DFT results

As measured, unstrained CuCl (P63mc) has a volume of 21.25 Å³/atom (diffraction).
Q: What does DFT-LDA give for wurtzite cuprous chloride [P6$_{3}$mc, #186] (+1.5% biaxial strain in the (0001) plane)?
A: The volume is 18.3 Å³ per atom.

Task: estimate the GFN1-xTB (tight binding) result for rhombohedral GaB$_{3}$N$_{2}$P$_{2}$ [R3m, #160].
Answer: mean electron effective mass 0.31 electron masses